| compound | symmetry | case | functional | remark | result | lab value |
|---|---|---|---|---|---|---|
| H5NI2 | Imm2, orthorhombic | - | HSE06+D3 | - | cell volume per atom 20 Å^3/atom | - |
| alumina (Al2O3) | C2/m, monoclinic | - | DFT-HSE06 | - | calculated lowest direct bandgap 6.529 eV | Al2O3 (sapphire, R-3c): band gap = 9.0 eV (300 K) |
| L10 AuCu | P4/mmm | -0.8% uniaxial strain along [001] | N12 | without LO-TO splitting | highest-frequency Γ mode without LO–TO splitting 200 cm-1 | - |
| Ga5PAs3Sb | R3m, rhombohedral | - | PET-OMat-S (machine-learned potential) | - | lowest zone-center optical phonon frequency (negative if imaginary) 38.87 cm-1; average lattice thermal conductivity at room temperature 14.58 W m⁻¹ K⁻¹; κ_ph(300 K) perpendicular to the c axis 17.04 W m⁻¹ K⁻¹; lattice thermal conductivity κ_L along c at room temperature 9.667 W m⁻¹ K⁻¹; Tr(κ_L)/3 at room temperature with zero isotopic mass variance 14.81 W m⁻¹ K⁻¹ | - |
| Ba3SrTa2O9 | P-3m1, trigonal | (10-10) in-plane biaxial strain of +1.2% | DFT-PBEsol | - | strain-induced change in total energy 2.352 meV per atom; mean in-plane stress σ_∥ (positive = tensile) 2.011 GPa | - |
| Mg5PdAl | P4/mmm, tetragonal | - | DFT-PBEsol | - | D(E) averaged from about 0.2 eV below to about 0.2 eV above E_F 0.336 states/eV per atom | - |
| anatase-type tin dioxide | - | - | SevenNet-l3i5 (machine-learned potential) | - | ΔE relative to Pnma -73.50 meV per atom | - |
| MnFe2Sn3 | Cmmm, orthorhombic | - | DFT-HSE06 | - | net magnetic moment μ 1.5 μ_B/atom | - |
| BaGeP2 | I-42d, tetragonal | - | optB88-vdW | - | calculated electronic band gap 0.6 eV | - |
| Mo2IrSi3 | P4/mmm | - | PET-OMat-S (machine-learned potential) | - | cell volume per atom 14 Å^3/atom | - |
| Al5P4Sb | I-4, tetragonal | -4.5% (001) biaxial strain, out-of-plane dimension fixed | DFT-r2SCAN | - | strain-induced change in total energy 56.86 meV per atom; mean in-plane stress σ_∥ (positive = tensile) -10.06 GPa | - |
| Cu2Hg2In2Te3S3 | P1, triclinic | - | MACE-MPA-0 (machine-learned potential) | - | cell volume per atom 28 Å^3/atom | - |
| Ba2InO3F | P4/nmm | +1% biaxial strain in the (001) plane | DFT-PBEsol | without LO-TO splitting | highest-frequency Γ mode without LO–TO splitting 562 cm-1 | - |
| cubic perovskite strontium metasilicate | - | uniaxially strained by -1.6% along [110] | DFT (LDA) | - | cell volume per atom 10 Å^3/atom | unstrained SrSiO3 (C2/c): volume = 14.87 Å³/atom (293 K, diffraction) |
| CrVO4-type InPO4 | Cmcm | - | DD-RSH-CAM | - | calculated lowest direct bandgap 7.171 eV | - |
| Ge5Si7 | P3m1 | on the lattice of Sn5Si7 | DFT-HSE06 | - | calculated electronic band gap 0.4 eV | - |